{"compound": "Ti4C3N", "space_group": "R-3m", "system": "biaxially strained by -2.25% in the (0001) plane", "method": "r2SCAN", "DOS within ~0.2 eV of E_F [states/eV per atom]": 0.209}
{"compound": "C36 TiCo2", "space_group": "P63/mmc", "method": "PBEsol", "E_f [eV atom⁻¹]": -0.35}
{"compound": "SrTaNb2O6", "space_group": "Amm2", "system": "-3% biaxial strain in the (100) plane", "method": "r2SCAN", "DOS within ~0.2 eV of E_F [states/eV per atom]": 0.406, "strain energy [meV atom⁻¹]": 33.41, "direction-averaged in-plane stress σ_ip (positive for tension) [GPa]": -12.86}
{"compound": "InBP2", "space_group": "P-4m2", "system": "biaxially strained by +2% in the (001) plane", "method": "GW (G₀W₀@PBE)", "calculated bandgap [eV]": 0.83}
{"compound": "MgZn3S4", "space_group": "P3m1", "experiment": "Zn0.75Mg0.25S (alloy, P63mc): band gap = 3.95 eV (film, 300 K, optical transmission)", "method": "HSE06@PBE", "calculated bandgap [eV]": 3.29}
{"compound": "24R-SiC", "space_group": "R3m", "experiment": "a = 3.073, c = 52.78 Å (21R (ccchcch stacking), hexagonal axes); SiC (moissanite (hexagonal), P63mc): density = 3.2 g/cm³", "method": "PBEsol", "unit-cell parameter a [Å]": 3.081, "cell parameter along the c axis [Å]": 60.44, "D_calc [g cm⁻³]": 3.216, "mean nearest-neighbour (NN) spacing [Å]": 1.887, "distance from silicon to the closest atom in its first coordination shell [Å]": 1.886, "maximum distance from Si to its first-shell neighbors [Å]": 1.894}
{"compound": "Au2Ag2SnSb", "space_group": "Pmm2", "method": "PBEsol", "DOS within ~0.4 eV of E_F [states/eV per atom]": 0.346}
{"compound": "Ba2TiO4", "space_group": "I4/mmm", "system": "on the lattice of Eu2TiO4", "method": "LDA", "mean nearest-neighbour (NN) spacing [Å]": 2.030, "avg. NN distance at the Ba site (9 neighbors) [Å]": 2.624}
{"compound": "HfTiSe2Te2", "system": "sheet, +1% biaxial strain in its plane", "method": "PBE", "remark": "doubtful", "vacuum work function [eV]": 4.97}
{"compound": "GeSi7", "space_group": "R3m", "system": "ε_[0001] = +1.5%, uniaxial", "method": "PBEsol", "avg. transverse strain ε_T [%]": -0.260}
{"compound": "In2GeSiO7", "space_group": "Cm", "method": "PBE", "CBM effective mass [m_0]": 0.29}
{"compound": "ZnSiN2", "space_group": "P-6m2", "method": "PBE+D3(BJ)", "unit-cell parameter a [Å]": 3.139, "cell parameter along the c axis [Å]": 5.408, "D_calc [g cm⁻³]": 4.370, "mean nearest-neighbour (NN) spacing [Å]": 1.812}
{"compound": "Zn2InAl3O8", "space_group": "R-3m", "method": "r2SCAN", "average volume per atom [A^3/atom]": 10.2}
{"compound": "CdZn2S3", "space_group": "P3m1", "method": "HSE06@PBE", "calculated bandgap [eV]": 2.55}
{"compound": "Ni9Al2Ge", "space_group": "P4/mmm", "system": "+1.5% biaxial strain in the (100) plane", "method": "PBEsol", "remark": "doubtful", "DOS within ~0.4 eV of E_F [states/eV per atom]": 0.785, "near-E_F spin polarization [%]": -21.89}
{"compound": "trigonal GeSb4Te7", "system": "biaxially strained by -2% in the (0001) plane", "method": "rev-vdW-DF2", "average volume per atom [A^3/atom]": 31.1}